Simulation summary

## Ca2MgPt2 [No. 71]
HSEsol results
theoretical bandgap energy: 0.00 eV

## SrCa2Zn2 [No. 139]
HSE results
incompressibility: 24 GPa

## Cs2RbScF6 [Fm-3m]
WC results
remark: doubtful: it includes the strain energy of another functional's geometry
formation energy from the elements: -3.30 eV atom⁻¹

## Zn2Al7 [No. 162], Cd on the Zn site (Cd(Zn)), sublattice concentration 1/6
GGA-PBEsol results
remark: doubtful
density of states within about 0.4 eV of the Fermi energy: 0.338 states/eV per atom

## LaRuSi2 [No. 11], Pt on the Ru site (Pt(Ru)), sublattice concentration 1/8
GGA-PBEsol results
substitution energy: -0.60 eV

## Ti5Ru2C3 [R-3m], neutral B interstitial, 40-atom cell
GGA-PBEsol results
density of states within about 0.4 eV of the Fermi energy: 0.525 states/eV per atom

## Ta3WS6Te2 [No. 1]
HSE06+D3(BJ) results
remark: doubtful: the cell's symmetry or starting geometry may have kept it from a lower structure
density of states within about 0.4 eV of the Fermi energy: 0.335 states/eV per atom

## BaPtBi3 [No. 31], (010) face, 6.5 Å thick
vdW-DF-C09 results
density of states within about 0.2 eV of the Fermi energy: 0.718 states/eV per atom

## Hf2VSnS8 [P2/m], sheet, 1 layer
HSE06+D3(BJ) results
theoretical bandgap energy: 0.95 eV

## zero-dimensional perovskite tetracesium lead hexabromide [No. 167], Au on the Pb site (Au(Pb)), sublattice concentration 1/4
optPBE-vdW results
remark: doubtful: it includes the strain energy of another functional's geometry
substitution energy: 3.10 eV

## NbWAlC [P-3m1], neutral C vacancy (next to 6 W), 32-atom cell
MS1 results
density of states within about 0.4 eV of the Fermi energy: 0.353 states/eV per atom

## HfMoO4 [I41/amd]
HSE results
unit-cell edge length a: 4.979 Å
unit-cell parameter c: 9.960 Å
mass per unit volume: 9.104 g/cm^3
average nearest-neighbor distance: 2.145 Å
smallest interatomic separation: 2.139 Å

## RuIr3Co [C2/m], (001) surface, 10.1 Å film
GGA-PBEsol results
surface energy: 3.22 J m-2

## CaSnO3 [Pnma], Fe substituting for Sn, 1 in 8
HSE results
remark: doubtful
theoretical widest DOS gap near the Fermi level EF: 1.568 eV
expt.: undoped CaSnO3 (Pnma): optical gap = 4.44 eV (at an unstated temperature)

## Nb3B2 [No. 127], Au on the Nb site (Au(Nb)) (6-fold site), sublattice concentration 1/18
WC results
density of states within about 0.4 eV of the Fermi energy: 0.385 states/eV per atom

## Ta5W4 [No. 139]
PET-OMAD-S (machine-learned potential) results
wavenumber of the lowest-lying optical phonon at the Brillouin zone centre (negative if imaginary): 85.18 cm⁻¹

## KBaHgSb [No. 216], (110) face, 11.6 Å thick
r²SCAN+rVV10 results
EA: 2.03 eV

## UCu2As2 [No. 164], P on the As site (P(As)), sublattice concentration 1/18
rVV10 results
density of states within about 0.4 eV of the Fermi energy: 0.732 states/eV per atom
degree of spin polarisation around EF: 88.10 %
total magnetic moment per cell: 18.01 μB
largest atomic spin magnetic moment: 1.861 μB

## TiRuRhZn [P4mm]
r²SCAN results
density of states within about 0.4 eV of the Fermi energy: 0.484 states/eV per atom

## V3SiC [No. 62]
PET-OMAD-S (machine-learned potential) results
remark: without LO-TO splitting
highest-frequency Γ mode without LO–TO splitting: 745 cm⁻¹

## Ta2Cr [No. 139], (001) face, 9.7 Å thick
HSE results
density of states within about 0.2 eV of the Fermi energy: 0.378 states/eV per atom

## YRhNiB2C [I-4m2], (100) surface, 3.6 Å film
r²SCAN results
theoretical bandgap energy: 0.00 eV

## KAlC2O6 [No. 148]
r²SCAN0 results
theoretical widest DOS gap near the Fermi level EF: 8.060 eV
theoretical energy gap between occupied and unoccupied states: 8.060 eV

## M'-yttrium tantalate, Se on the O site (Se(O)) (4-fold site), 3.12% Se-doped
DD-r²SCANH results
theoretical widest DOS gap near the Fermi level EF: 5.502 eV
theoretical energy gap between occupied and unoccupied states: 5.502 eV
expt.: YTaO4 (P2/c): optical gap = 5.1 eV (at an unstated temperature, from absorption and luminescence, on a powder)

## LaF3 [P63/m], Sr substituting for La, 1 in 12
HSE results
theoretical widest DOS gap near the Fermi level EF: 9.787 eV
theoretical energy gap between occupied and unoccupied states: 0.000 eV
expt.: undoped LaF3 (P-3c1): band gap = 9.7 eV

## YNiAl2 [No. 63]
r²SCAN+rVV10 results
density of states within about 0.4 eV of the Fermi energy: 0.417 states/eV per atom

## In2GaAlTe4 [I-42m]
HSE results
theoretical energy gap between occupied and unoccupied states: 0.029 eV

## CdAlSbSe [No. 160]
r²SCAN+D4 results
hole effective mass (harmonic mean over directions): 0.216 mₑ

## Au4Ag [No. 139]
r²SCAN results
density of states within about 0.4 eV of the Fermi energy: 0.246 states/eV per atom

## InGa5Se2S4 [No. 8]
HSE12 results
theoretical bandgap energy: 2.43 eV

## Mn3Ge [No. 139], neutral Ge vacancy (V(Ge)), 32-site supercell, μ_Mn at the Mn-rich limit
optPBE-vdW results
remark: doubtful: it includes the strain energy of another functional's geometry
energy of formation: 2.22 eV

## Y2HfIr3 [No. 123], Ag on the Ir site (Ag(Ir)) (12-fold site), sublattice concentration 1/27
r²SCAN results
substitution energy: 1.17 eV